HSE06 predicts that C15 TiCr₂ (+1.5% biaxial strain parallel to (001)) has a minimum optical phonon frequency ω_min at the Γ point (imaginary modes negative) of 234.2 cm^-1. DSH predicts that BaAlSnH in P3m1 (fixed SrAlSnH cell) has a calculated minimum vertical band gap of 1.612 eV. r2SCAN gives Ti₂AgAl₃ in Cmmm (-1.5% biaxial strain parallel to (010)) a volume of 16 Å^3/atom. PBEsol gives LiCa₂BiO in P4/mmm a compression modulus of 57 GPa. PBEsol gives Ba2MgB2S6 in C2/m a volume of 22 Å^3/atom. CHGNet 0.3.0 (machine-learned potential) predicts that CoNiCuSn₂ in P3m1 (ε_biax = +2% in the (11-20) plane, all other strains zero) (remark: without LO-TO splitting) has a highest optical phonon frequency at Γ of 182 cm^-1. RPA@r2SCAN predicts that GeSi₄C₅ in P3m1 has an enthalpy of formation of -0.2 eV/atom. r2SCAN gives Si₂GeSn in Fmm2 (P = 1 GPa) a volume of 25 Å^3/atom. PBEsol gives ilmenite-type MgGeO₃ (-3% uniaxial deformation along [0001]) (remark: without LO-TO splitting) a highest optical phonon frequency at Γ of 705 cm^-1. Experimentally, unstrained MgGeO3 (R-3) has a highest zone-centre phonon of 722 cm⁻¹ (powder, Raman and infrared spectroscopy). r2SCAN predicts that ZrCu2Ge2 in Fmmm has an a of 5.393 Å, a lattice parameter b of 5.396 Å, a c of 10.59 Å, a D_calc of 7.837 g/cm^3, an avg. NN distance rNN of 2.506 Å and a mean bond length at the Ge site for 5-fold coordination of 2.395 Å. PBEsol gives Sr2Y3ScO8 in Pmn21 a polycrystalline P-wave velocity of 6.366 km s⁻¹, an isotropic aggregate VS of 3.606 km s⁻¹ and a Debye temperature from elastic constants of 498.7 K. OFR2 predicts that CaRh₂GaSi in I4mm (P = 5 GPa) has a D(E) averaged from about 0.2 eV below to about 0.2 eV above EF of 0.408 states/eV per atom. r2SCAN+D3(BJ) predicts that Hf₄RhIn in P4/mmm has a D(E) averaged from about 0.2 eV below to about 0.2 eV above EF of 0.597 states/eV per atom. TM gives NbIrCo in P6₃/mmc (P = 4 GPa) a calculated bandgap of 0.0 eV. PBEsol predicts that MgYScHfO6 in R3 (-3.6% biaxial strain in the (0001) plane) has a low-frequency dielectric constant of 15. evGW0@r2SCAN predicts that Sr2Ta2O7 in Cmcm (+1.12% shear strain between [100] and [001]) has a calculated bandgap of 5.0 eV. Experiment gives unstrained Sr2Ta2O7 (Cmcm) a band gap of 4.6 eV (powder). OFR2 predicts that In3Ga2AsBi4 in R3m (remark: doubtful: it includes the strain energy of another functional's geometry) has an enthalpy of formation of 0.0 eV/atom. HSE06 gives AlSi₂HS in P3m1 a calculated bandgap of 1.9 eV. SevenNet-0 (machine-learned potential) predicts that InAsO₄ in I4₁/amd has a C44 of 52.49 GPa, a VRH Poisson's ratio of 0.326, a polycrystalline P-wave velocity of 5.923 km s⁻¹, an isotropic aggregate VS of 3.009 km s⁻¹ and a Debye temperature from elastic constants of 430.3 K. PET-OMat-S (machine-learned potential) predicts that PtNiSi₄ in R-3m has a C44 of 19.21 GPa, a VRH Poisson's ratio of 0.431, a polycrystalline P-wave velocity of 4.898 km s⁻¹, an isotropic aggregate VS of 1.704 km s⁻¹ and a Debye temperature from elastic constants of 234.2 K. r2SCAN+D4 gives K₂InBr₅ in C2 a volume of 39 Å^3/atom. r2SCAN gives TeO₂ in Fdd2 (P = 5 GPa) a volume of 14 Å^3/atom. In the lab, TeO2 (P41212) at ambient pressure shows a volume of 14.70 Å³/atom (diffraction). N12 gives ScNi₄Cd in F-43m an enthalpy of formation of -0.4 eV/atom. DD-r2SCANH gives BaSiTeO₆ in P-6c2 a calculated minimum vertical band gap of 7.195 eV.